Computed values

At the DFT-PBEsol level, beta-LiAl [Fd-3m] shows a calculated E$_{gap}$ of 0.00 eV. Measurements on it find a band gap of 0 eV (NaTl type, metallic, no gap).
At the DFT (LDA) level, a nanosheet of MoWS$_{2}$Te$_{2}$ [Cm, no. 8] (1 layer) shows an effective mass of electrons of 0.47 m_0.
According to DFT-PBE, a (10-10)-oriented AlNbHfC surface [P-3m1, no. 164] (5.5 Å film) has a surface energy of 2.39 J m-2.
At the rigid-ion Morse (force field) level, SnZn$_{2}$SiO$_{6}$ [R3, no. 146] shows a transverse elastic wave velocity in the polycrystal of 3.328 km s⁻¹ and a Debye temperature derived from elastic moduli of 512.4 K.
According to HSE06@PBE, a neutral S-on-Zn antisite defect (site 5 of 6) in Zn$_{3}$S$_{2}$Se [P3m1, no. 156] (36-atom cell) has a calculated maximum bandgap in the neighbourhood of the Fermi energy of 1.966 eV and a calculated HOMO-LUMO energy gap ΔE$_{HL}$ of 1.966 eV.
According to DFT-PBEsol, a sheet of NbSn2Se6 has an E$_{vac}$ − E$_{F}$ of 5.48 eV.
According to DFT (LDA), Ge7C [P-43m] has a H$_{V}$ (empirical estimate) of 9.199 GPa, a longitudinal sound velocity v$_{l}$ (polycrystalline) of 5.449 km s⁻¹, a transverse elastic wave velocity in the polycrystal of 3.261 km s⁻¹ and a Debye temperature derived from elastic moduli of 403.6 K.
At the LAK level, a neutral Si vacancy (site 2 of 2) in ordered Ge$_{0.25}$Si$_{0.75}$O$_{2}$ [C2/m, no. 12] (36-atom cell) shows a total spin moment m$_{s}$ of the cell of 3.926 Bohr magnetons and a maximum local spin moment of 0.409 Bohr magnetons.
At the rev-vdW-DF2 level, a (10-10)-oriented CuMn surface [R-3m, no. 166] (4.2 Å film) (remark: doubtful) shows a calculated E$_{gap}$ of 0.00 eV.
According to DFT-r2SCAN, a neutral Sc-on-Ge antisite defect (next to 4 Ga, 2 Ge, 4 Sc and 2 Zr) in Ga$_{2}$ZrScGe$_{2}$ [Amm2, no. 38] (36-atom cell) has a mean outward displacement of first-shell atoms from the defect site of -0.002 Å and a displacement d$_{max}$ of the most displaced host atom of 0.203 Å.
According to DFT-PBE, the (0001) surface of Zr3C2 [R-3c] (10.7 Å film) has a DOS within ~0.4 eV of E$_{F}$ of 0.726 states/eV per atom.
At the PBE+rVV10L level, the (100) surface of CaNiZnP2 [I-4m2] (7.7 Å film) shows a calculated E$_{gap}$ of 0.00 eV.
At the DFT-PBE level, a (100)-oriented ordered InAs$_{0.6}$Sb$_{0.4}$ surface [Imm2, no. 44] (9.0 Å film) shows a surface energy of 0.38 J m-2.
According to SevenNet-l3i5 (machine-learned potential), a neutral C interstitial in γ′-Co$_{3}$W (32-atom cell, from the pure elements) has an E$_{form}$ of 0.68 eV.
According to DFT-PBE, B1 sodium chloride has a mean atomic volume of 22.9 Å^3/atom. Experiment gives it a volume of 22.43 Å³/atom (diffraction).
According to DFT (LDA), the (100) surface of FeB-type TiSi [Pnma] (6.5 Å film) (remark: doubtful: it includes the strain energy of another functional's geometry) has a surface energy of 2.57 J m-2.
According to DFT-r2SCAN, N substituting for O (4-fold site) in InAl3O6 [R3] (16.7% N) has a total spin moment m$_{s}$ of the cell of 1 Bohr magnetons and a maximum local spin moment of 0.559 Bohr magnetons.
At the DFT-PBE level, a neutral O interstitial in SnIrO4 [I41md] (24-atom cell, from the pure elements) (remark: doubtful: it includes the strain energy of another functional's geometry) shows an E$_{form}$ of 3.03 eV.
At the DFT-PBEsol level, the (010) surface of In2AsSb [Cm] (11.4 Å film) shows an E$_{vac}$ − E$_{F}$ of 4.36 eV.
According to DFT-PBEsol, ZnSiN$_{2}$ (zinc silicon nitride) [P3m1, no. 156] (remark: without LO-TO splitting) has a top zone-centre optical mode of 1000 cm-1.
At the DFT-PBEsol level, a neutral Pt-on-Sb antisite defect in pyrite-type platinum diantimonide [Pa-3, no. 205] (24-atom cell) shows a DOS within ~0.4 eV of E$_{F}$ of 0.263 states/eV per atom.
According to DFT-PBEsol, a (11-20)-oriented NbTaCN surface [R-3m, no. 166] (4.7 Å film) has a mean distance to the closest neighbouring atom of 2.138 Å, a separation of the film's two opposite outermost atomic planes of 3.183 Å and a closest atom–atom distance of 2.076 Å.
At the PBE+D3(BJ) level, 3R-MoSe2 [R3m] shows an effective mass of electrons of 0.56 m_0. When MoSe2 (P63/mmc) is measured, the electron mass is 0.8 m_e (monolayer).
According to MS2, a substitutional Mo impurity at the vanadium site in V$_{2}$Ti$_{3}$Si$_{3}$ [P6$_{3}$/mcm, no. 193] (1 in 8) has a DOS within ~0.4 eV of E$_{F}$ of 0.612 states/eV per atom.